Calculated properties

* Ba₃Ti₃O₁₂B₂ in P31m, trigonal: r2SCAN meta-GGA average volume per atom 12.9 Å³/atom; vs experiment: Ba3Ti3O12B2 (P-62m): volume 13.03 Å³/atom (diffraction)
* h-RuZrP: r2SCAN meta-GGA average volume per atom 15.2 Å³/atom
* CsC₉ in P6/mmm, hexagonal: r2SCAN meta-GGA average volume per atom 13.7 Å³/atom
* MgSc₈S₁₄H₆Se₂ in C2, monoclinic: r2SCAN meta-GGA average volume per atom 20.3 Å³/atom
* Cd₇Ag₂S₈ in P4̄m2, tetragonal: r²SCAN+rVV10 average volume per atom 24.1 Å³/atom
* CsSc4Zr3N8 in P-6m2: r²SCAN+rVV10 average volume per atom 12.9 Å³/atom
* Mg2Sn7Te10 in R-3m: r2SCAN meta-GGA average volume per atom 33.2 Å³/atom
* Ir₁₆Sr₅O₃₂ in Cm, monoclinic: r2SCAN meta-GGA average volume per atom 14.4 Å³/atom
* Ti4Au2Al3 in I4/mmm: r2SCAN meta-GGA average volume per atom 16.4 Å³/atom
* CsRbSH₂Se in Pm, monoclinic: r²SCAN+rVV10 average volume per atom 29.3 Å³/atom
* ζ-V₂O₅: r²SCAN+rVV10 average volume per atom 12.2 Å³/atom; vs experiment: V2O5 (Pmmn): volume 12.65 Å³/atom (diffraction)
* Ge3MoTe3O2F16 in C2: r²SCAN+D4 average volume per atom 15.2 Å³/atom
* CuBS2 in I-42d: r²SCANh average volume per atom 14.1 Å³/atom
* DyTlSe₂ in R3̄m, rhombohedral: r²SCAN+rVV10 average volume per atom 28.4 Å³/atom
* Zr₂SbO₂ in I4/mmm, tetragonal: r2SCAN meta-GGA average volume per atom 15.8 Å³/atom
* InTlSe₂ in C2/c, monoclinic: r²SCAN+rVV10 average volume per atom 30.0 Å³/atom; vs experiment: InTlSe2 (I4/mcm): volume 27.77 Å³/atom (diffraction)
* Mo₃In₂O₁₂ in R3̄c, rhombohedral: r²SCAN+rVV10 average volume per atom 19.4 Å³/atom
* Sc6AgPb in P-6m2: r2SCAN meta-GGA average volume per atom 22.7 Å³/atom
* Be₃ZnTe₄ in P3m1, trigonal: r²SCAN+rVV10 average volume per atom 23.8 Å³/atom
* Gd₂GeO₅ in P2₁/c, monoclinic: r²SCAN+rVV10 average volume per atom 13.5 Å³/atom
* Zn₂SiS₄ in C2, monoclinic: r2SCAN meta-GGA average volume per atom 20.6 Å³/atom
* SnAlFe₆ in P4/mmm, tetragonal: r2SCAN meta-GGA average volume per atom 13.0 Å³/atom
* W4Sb3As3Se8 in P3: HSE06+D3 average volume per atom 23.1 Å³/atom
* GaSr₂BaNaSbAsTe₂ in P2₁/c, monoclinic: r²SCAN+rVV10 average volume per atom 33.1 Å³/atom